Computed values

Crystal, Symmetry, System, Theory, Remark, Result, experimental value
Pt12(BF4)(PO4)(SO4)10, P2, -, r2SCAN, -, net moment 0.0 μB/atom, -
ScOsO4, I41md, -, HSE06, -, computed least direct gap 1.65 eV; computed band gap with spin-orbit coupling 1.54 eV, -
thorium orthosilicate (ThSiO4), I4_1/amd, -, PBE0, -, volume 13 Å³/atom, volume 13.45 Å³/atom (diffraction)
Li6Al3TaF20, Cmm2, -, r2SCAN, -, net moment 0.0 μB/atom, -
Cs2EuO2, Pbcn, -, r2SCAN, -, computed least direct gap 0.13 eV, -
CuAu2GeP2, Pc, -, r²SCAN+rVV10, -, volume 18 Å³/atom, -
TiMn2, Cmcm, -, r2SCAN, -, volume 14 Å³/atom, TiMn2 (P63/mmc): volume 13.27 Å³/atom (diffraction)
Mn5Ga2O8, I-42m, -, "r²SCAN+U, by a search for non-collinear orders", -, net moment with spins free to turn 1.91 μB per formula unit, -
LaCo4Ru, Cmmm, (130) slab, r2SCAN, -, surface energy 1.7 J/m2, -
vanadium phosphorus trisulfide (VPS3), R-3, -, r²SCAN+rVV10, -, density 3.08 g/cm³; energy above competing phases -41 meV/atom; cohesive energy 4.33 eV/atom, -
ordered Ta0.5Nb0.5GeAs3, P2/m, -, r²SCAN+rVV10, -, computed band gap 0.0 eV, -
Cs2ZnGe4S10, I-4, (101) slab, r2SCAN, -, surface energy 0.2 J/m2, -
CoNi2P, I-4, -, r²SCAN+rVV10, -, largest atomic moment 1.38 μB; magnetisation 0.00 T; size of the spin polarisation at Fermi level 0.00 %; lead of parallel spins over the best other order -23 meV per magnetic atom, -
ZnGa(CN2)N, Pmn21, -, r²SCAN+rVV10, -, density 4.54 g/cm³; energy above competing phases 48 meV/atom; cohesive energy 4.77 eV/atom, -
BaPdAl2O5, Pmmn, -, r2SCAN, -, energy of formation -2.6 eV/atom, -
Th3BiSb3, R3c, (02-21) slab, r²SCAN+rVV10, may be polar, surface energy 1.1 J/m2, -
YFeCuGe2, P2_1/m, -, PBEsol, -, density 7.36 g/cm³; energy above competing phases 25 meV/atom; states at Fermi level 0.44 per eV per atom, -
Ti2MoFe6, P3m1, -, r2SCAN, -, volume 13 Å³/atom, -
HfO2, P321, -, r2SCAN, -, volume 12 Å³/atom, HfO2 (P21/c): volume 11.53 Å³/atom (diffraction)
La7B, Pmm2, -, r2SCAN, -, volume 35 Å³/atom, -
CoMnFe2V2O10, Pmc2_1, -, r²SCAN+U, -, largest atomic moment 3.94 μB; magnetisation 0.11 T; lead of parallel spins over the best other order -81.2 meV per magnetic atom, -
Sr3ZnCoO6, R-3c, -, r²SCAN+U, -, shear modulus 58 GPa; Young's modulus 150 GPa, -
Mn5Rh4Pt, R-3m, (10-14) slab, r2SCAN, -, surface energy 2.3 J/m2, -
Sr2YMnO5, P-42m, -, r²SCAN+U, -, energy of formation -3.0 eV/atom, -